Calculated properties

According to r2SCAN, the (11-20) surface plane of hexagonal TiNbInC (space group P-6m2, #187) (film thickness 7.9 Å) has an electronic density of states near the Fermi level (within about 0.2 eV) of 0.498 states/eV per atom. According to HSE06, the (0 1 0) surface plane of monoclinic ZrTiS4 (space group P21/m, #11) (film thickness 3.7 Å) has a calculated direct gap Eg,dir of 2.441 eV. At the PET-MAD-S 1.6 (machine-learned potential) level, the (1 1 1) surface plane of cubic Au (gold) (space group Im-3m, #229) (film thickness 9.4 Å) shows a surface energy per unit area of 0.99 J/m^2. Measurements on Au (fcc, Fm-3m) find a mean surface energy of 1.4 J/m². At the HSE06@PBE level, a neutral oxygen vacancy (site 3 of 4) in mullite-type Bi2Al4O9 (30-atom simulation cell) shows a calculated largest energy gap near the Fermi level of 2.269 eV and a calculated energy of the lowest unoccupied state relative to the highest occupied state of 2.269 eV. According to HSE06, the (1 1 1) surface plane of c-silicon (H-passivated thin film, t = 15.8 Å) has a VBM depth below vacuum of 5.13 eV. At the PBEsol level, a neutral silicon vacancy in L12 trinickel silicide (32-atom simulation cell) shows an avg. 1NN radial relaxation around the defect (+ outward, − inward) of -0.001 angstrom and a largest host-atom relaxation distance of 0.001 angstrom. According to HSE06@PBE, a sheet of 4H-SnS2 (space group P63mc) (1 layer) has a calculated direct gap Eg,dir of 2.668 eV. In experiments on bulk SnS2 (CdI2 type (C6), P-3m1), the smallest direct gap is 2.88 eV (direct transition, optical absorption). According to PBEsol, trigonal HgZnS2 (space group P3m1, #156) has an a-axis lattice constant of 3.948 angstrom, a lattice parameter c of 6.580 angstrom, a crystallographic density Dx of 6.173 g cm⁻³, an average nearest-neighbor distance ⟨dNN⟩ of 2.378 angstrom and a minimum nearest-neighbour distance of 2.311 angstrom. According to LDA, a selenium dopant on a phosphorus site (site 2 of 6) in monoclinic GaAl5P6 (space group Cm, #8) (on 1 of 18 sublattice sites) has a calculated largest energy gap near the Fermi level of 1.674 eV and a calculated energy of the lowest unoccupied state relative to the highest occupied state of 0.000 eV. According to PBEsol, a free-standing 2D crystal of PbS (lead sulfide) has a VBM depth below vacuum of 4.40 eV. According to r2SCAN, the (1 0 0) surface plane of t-hafnium oxide (film thickness 3.6 Å) (remark: doubtful: it includes the strain energy of another functional's geometry) has a surface energy per unit area of 1.14 J/m^2. According to PBEsol, a silver dopant on a mercury site (8-fold site) in rhombohedral Li4MgHg2Ge (space group R3m, #160) (on 1 of 8 sublattice sites) has a substitution energy E_sub of 0.32 eV. At the LAK level, Bi substituting for Ge in simple cubic Ge (space group Pm-3m) (1 in 32) shows an electronic density of states near the Fermi level (within about 0.4 eV) of 0.442 states/eV per atom. According to PBE+D3(BJ), a neutral gallium-on-boron antisite defect (site 1 of 3) in monoclinic GaAl2B3N6 (space group Cm, #8) (36-atom simulation cell) has an avg. 1NN radial relaxation around the defect (+ outward, − inward) of 0.238 angstrom and a largest host-atom relaxation distance of 0.285 angstrom. At the r2SCAN level, monoclinic KAg3Se2 (space group C2/m, #12) shows a mean K–neighbor distance (18 nearest neighbors) of 3.846 angstrom. At the LDA level, the (1 0 0) surface plane of tetragonal Mg2CdHg2S5 (space group I-4m2, #119) (film thickness 6.1 Å) (remark: doubtful: the cells may differ in a second way, such as a distortion that only some of them made, so their differences needn't come from the stated change) shows a surface energy per unit area of 0.55 J/m^2. According to vdW-DF-cx, TiNb4AlC2 (space group P-6m2) (remark: doubtful: it includes the strain energy of another functional's geometry) has a formation energy per atom of -0.46 eV atom⁻¹. According to SevenNet-l3i5 (machine-learned potential), the (100) surface of Ni3Pd (space group Pmmn) (6.3 Å film) has a surface energy per unit area of 1.60 J/m^2. At the PBE level, the (11-20) surface plane of hexagonal CrMoCN (space group P-6m2, #187) (film thickness 6.9 Å) (remark: doubtful) shows a vacuum work function of 3.81 eV. According to rigid-ion Morse (force field), ScAlO3 (space group C2/m) (remark: without LO-TO splitting) has a highest-frequency Γ mode without LO–TO splitting of 838 cm⁻¹. At the PBEsol level, a gold dopant on a cadmium site in rhombohedral CdHgSSe (space group R3m, #160) (on 1 of 7 sublattice sites) (remark: doubtful) shows a net spin magnetization integrated over the cell of 0.499 μB and a maximum spin magnetic moment on a single atom of 0.100 μB. According to PET-OMAD-S (machine-learned potential), the (1 0 0) surface plane of tetragonal Hf3Ge2 (space group P4/mbm, #127) (film thickness 3.5 Å) has a surface energy per unit area of 2.29 J/m^2. At the PBEsol level, NbGe2 (space group I4/mmm) shows an electronic density of states near the Fermi level (within about 0.2 eV) of 0.303 states/eV per atom and a ⟨vF⟩ of 7.057 10⁵ m/s. At the PW91 level, the (1 0 0) surface plane of orthorhombic SiGeO4 (space group Cmmm, #65) (film thickness 12.3 Å) shows an E_vac − E_CBM of 5.55 eV. At the PBE level, a neutral nickel vacancy in tetragonal HfNiSi (space group I-4m2, #119) (biaxially strained by -0.75% in the (001) plane (ordered-cell indices), supercell of 24 atoms) shows a calculated energy of the lowest unoccupied state relative to the highest occupied state of 0.144 eV. At the LDA level, a neutral zinc vacancy in zinc blende ZnS (32-atom simulation cell) (remark: doubtful: the moment doesn't fit the electron count, so bands are partly filled on this k-mesh) shows a calculated largest energy gap near the Fermi level of 2.147 eV and a calculated energy of the lowest unoccupied state relative to the highest occupied state of 0.000 eV. As measured, undoped ZnS (sphalerite, F-43m) has a band gap of 3.54 eV (298 K). At the PBE level, monoclinic Pb5S4Se (space group C2/m, #12) shows a cell volume per atom of 27.6 A^3/atom. At the PBEsol level, a neutral Ge-on-Si antisite (next to 1 Ge and 3 Si) in SiGe (space group R3m) (under +0.5% of biaxial strain in the (0001) plane ({111} on the underlying cubic axes), 32-atom cell, Si-rich) shows a formation enthalpy of -0.03 eV. According to WC, cubic Nb4CN3 (space group Pm-3m, #221) (remark: doubtful: it includes the strain energy of another functional's geometry) has a formation energy referenced to the Fm-3m phases of NbC and NbN of -1.106 meV per atom. According to PBEsol, a neutral N interstitial in YSc4N5 (space group R-3m) (30-atom cell) has a largest host-atom relaxation distance of 0.593 angstrom. According to r2SCAN, Ge substituting for Al in In2AlN3 (space group P3m1) (1 in 4) has a calculated largest energy gap near the Fermi level of 0.346 eV and a calculated energy of the lowest unoccupied state relative to the highest occupied state of 0.000 eV. According to r2SCAN, fcc nickel has a cell volume per atom of 10.5 A^3/atom. In the lab, it shows a volume of 10.94 Å³/atom (293 K, diffraction).